Computed values

InSbSe3 (R3m, No. 160), two-dimensional crystal, 2 layers by r2SCAN+D4 => calculated E_gap 0.58 eV [experiment: bulk InSbSe3 (Pnma): band gap 0.92 eV (optical measurement)]